Computed values

According to PET-OMat-S (machine-learned potential), GaInNAs (space group R3m) has an atomic volume of 20 Å^3/atom.
According to GW (G0W0 from LDA), rock-salt NaBr (at p = 6 GPa) has a computed lowest direct band-gap energy E_dir of 7.160 eV. Experimentally, NaBr (NaCl structure, Fm-3m) at ambient pressure has a band gap of 7.5 eV.
At the GGA-PBEsol level, wurtzite GaAs (-0.75% uniaxial deformation along [0001]) shows a computed band-gap energy of 0.5 eV. Experiment gives unstrained GaAs (zincblende, F-43m) a band gap of 1.4 eV.
According to GGA-PBEsol, ordered Sn0.25Si0.25Ge0.5 (space group Fmm2) (+2% isotropic strain within the (001) plane) has a lattice constant a of 4.210 angstrom, a b of 10.08 angstrom, a length of lattice vector c of 10.09 angstrom, a density of 4.528 g/cm3, an average nearest-neighbor distance of 2.473 angstrom and a shortest bond length from Si to its first coordination sphere of 2.437 angstrom.
According to GGA-PBE, rock-salt YSe (space group Fm-3m) (-1% isotropic strain within the (001) plane) (remark: without LO-TO splitting) has an ω_max(Γ) of 212 cm^-1.
According to MACE-MPA-0 (machine-learned potential), Pt3CoGe2Si2 (space group Pm) has a Voigt–Reuss–Hill shear modulus of 63.25 GPa, a Hill Young's modulus E_H of 168.9 GPa, an isotropic Poisson ratio (VRH) of 0.336, a longitudinal sound velocity v_l (polycrystalline) of 4.694 km s⁻¹, an aggregate shear-wave velocity V_S of 2.335 km s⁻¹ and a Debye temperature Θ_D from the average sound velocity of 315.4 K.
According to GGA-PBEsol, ordered Ge0.25Si0.75 (space group P-6m2) (under biaxial strain of +1.5% in the (11-20) plane, other dimensions fixed) has a wavenumber of the lowest-lying optical phonon at the Brillouin zone centre (negative if imaginary) of 66.93 cm^-1.
At the MACE-MPA-0+D3(BJ) (machine-learned potential) level, ordered AlIn0.5Ga0.5Se3 (space group P-6m2) shows a wavenumber of the lowest-lying optical phonon at the Brillouin zone centre (negative if imaginary) of -134.7 cm^-1.
At the GGA-PBEsol level, CoCu (space group P-6m2) (-1.6% uniaxial strain along [11-20]) shows a lattice constant a of 2.463 angstrom, a length of lattice vector c of 4.172 angstrom, a density of 9.398 g/cm3, an average nearest-neighbor distance of 2.418 angstrom, a shortest bond length from Co to its first coordination sphere of 2.418 angstrom and a longest Co bond length in the first coordination shell of 2.523 angstrom.
According to GGA-PBE, tetragonal WSi2 (space group I4/mmm) (-1.2% isotropic strain within the (001) plane) has an atomic volume of 13 Å^3/atom. As measured, unstrained WSi2 (I4/mmm) has a volume of 13.48 Å³/atom (diffraction).
According to r²SCAN, GeSi3O8 (space group C2) (+1.2% biaxial strain in the (001) plane) has an atomic volume of 15 Å^3/atom.
At the GGA-PBE level, Mo2W5 (space group I4/mmm) (-1.2% isotropic strain within the (001) plane) shows a lattice constant a of 3.140 angstrom, a length of lattice vector c of 22.46 angstrom, a density of 16.66 g/cm3, an average nearest-neighbor distance of 2.737 angstrom, a shortest bond length from W to its first coordination sphere of 2.735 angstrom and a longest W bond length in the first coordination shell of 2.746 angstrom.